{"compound": "cubic cesium lead bromide", "space_group": "Pm-3m", "method": "PBEsol", "lattice constant a [angstrom]": 5.863, "ρ [g/cm3]": 4.778, "⟨dNN⟩ [angstrom]": 3.174, "shortest Br nearest-neighbour distance [angstrom]": 2.931, "longest Br bond length in the first coordination shell [angstrom]": 2.931, "experiment": "a = 5.874 Å (cubic perovskite); CsPbBr3 (orthorhombic, Pnma): density 4.87 g/cm³ (300 K)"}
{"compound": "TiMo2ReS8", "space_group": "P3m1", "system": "+3% biaxial strain in the (0001) plane, other dimensions held", "method": "PBE+D3(BJ)", "remark": "doubtful", "N(E) within ~0.4 eV of EF [states/eV per atom]": 0.292, "spin polarization near the Fermi level [%]": 5.67}
{"compound": "W3MoS8", "space_group": "Imm2", "system": "ε_biax = +0.8% in the (010) plane", "method": "PBE+D3(BJ)", "direction-averaged hole mass mh (harmonic mean) [m0]": 0.633, "E_strained − E_unstrained [meV/atom]": 1.880, "mean biaxial stress (tension positive) [GPa]": 2.313}
{"compound": "TiAgAl2", "space_group": "Fm-3m", "method": "PBE", "V/N [A^3/atom]": 16.5}
{"compound": "SnGe2SiO8", "space_group": "Cmm2", "method": "PBEsol", "lattice constant a [angstrom]": 6.241, "unit-cell edge length b [angstrom]": 6.355, "c-axis lattice parameter [angstrom]": 5.858, "ρ [g/cm3]": 6.004, "⟨dNN⟩ [angstrom]": 1.852}
{"compound": "Ge2SSe", "system": "2D sheet", "method": "PBEsol", "ionization potential (IP) [eV]": 4.24}
{"compound": "Y6ScAlN8", "space_group": "R-3m", "method": "r2SCAN", "E_form [eV per atom]": -1.87}
{"compound": "CoMnP", "space_group": "P-62m", "method": "PBEsol", "V/N [A^3/atom]": 10.8, "experiment": "CoMnP (Pnma): volume 11.68 Å³/atom (diffraction)"}
{"compound": "Si3Ge5", "space_group": "P-43m", "method": "GFN1-xTB (tight binding)", "shear modulus (VRH average) [GPa]": 37.81, "polycrystalline Young's modulus (Hill) [GPa]": 96.92, "C11 [GPa]": 111.5, "C12 [GPa]": 55.22, "C44 [GPa]": 46.11, "Poisson's ratio νH in the Hill approximation": 0.282}
{"compound": "TiCoCl6", "space_group": "R3", "method": "rVV10", "remark": "doubtful", "electron effective mass [m0]": 4.98}
{"compound": "HfMo2N3", "space_group": "P-6m2", "method": "r2SCAN", "N(E) within ~0.4 eV of EF [states/eV per atom]": 0.384}
{"compound": "Ni2TlGaO5", "space_group": "Cmcm", "method": "PBE+U", "lattice constant a [angstrom]": 3.592, "unit-cell edge length b [angstrom]": 5.803, "c-axis lattice parameter [angstrom]": 21.74}
{"compound": "Be2Ir4GaAl", "space_group": "R-3m", "system": "ε_biax = +0.8% in the (0001) plane", "method": "LDA", "N(E) within ~0.2 eV of EF [states/eV per atom]": 0.280}
{"compound": "BiFeO3 (bismuth ferrite)", "space_group": "P4mm", "method": "r2SCAN", "maximum atom-resolved spin moment [Bohr magnetons]": 3.935, "experiment": "BiFeO3 (R3c): ordered moment 3.75 μB (for Fe)"}
{"compound": "Sn2GePb", "space_group": "I2_12_12_1", "method": "PBEsol", "V/N [A^3/atom]": 33.0}
{"compound": "Ca8Mn3Rh2", "space_group": "P4mm", "method": "PBE", "maximum atom-resolved spin moment [Bohr magnetons]": 3.760}
{"compound": "TiNb2CN2", "space_group": "P3m1", "system": "uniaxially strained by +1.2% along [11-20]", "method": "SevenNet-l3i5 (machine-learned potential)", "V/N [A^3/atom]": 10.7}
{"compound": "Ga4As3Sb", "space_group": "Amm2", "method": "PET-MAD-S 1.6+D3(BJ) (machine-learned potential)", "Debye temperature (elastic) [K]": 302.9}
{"compound": "Ce2BaSnO6", "space_group": "R3", "system": "same cell size and shape as Ce2SnPbO6", "method": "PBEsol", "remark": "doubtful", "direction-averaged hole mass mh (harmonic mean) [m0]": 2.074}
{"compound": "Zn2SeS", "space_group": "P6_3mc", "method": "Stillinger-Weber (force field)", "V/N [A^3/atom]": 21.4}
{"compound": "NbWCO", "space_group": "P3m1", "method": "r2SCAN", "remark": "doubtful: it includes the strain energy of another functional's geometry", "E_form [eV per atom]": -0.64}
{"compound": "Sn2As2O7", "space_group": "P21/c", "method": "PBEsol", "As-site bond length averaged over the 4 nearest neighbours [angstrom]": 1.708}
{"compound": "Pb2TiSnO6", "space_group": "Amm2", "system": "+4.5% shear strain between [001] and [010]", "method": "PBE0", "calculated Eg [eV]": 3.95}
{"compound": "HfWZr2Si4", "space_group": "Pm", "method": "PET-OMat-S (machine-learned potential)", "shear modulus (VRH average) [GPa]": 99.53, "polycrystalline Young's modulus (Hill) [GPa]": 247.1, "Poisson's ratio νH in the Hill approximation": 0.241, "aggregate compressional wave velocity VP [km/s]": 5.959, "transverse elastic wave velocity in the polycrystal [km/s]": 3.479, "Debye temperature (elastic) [K]": 450.5}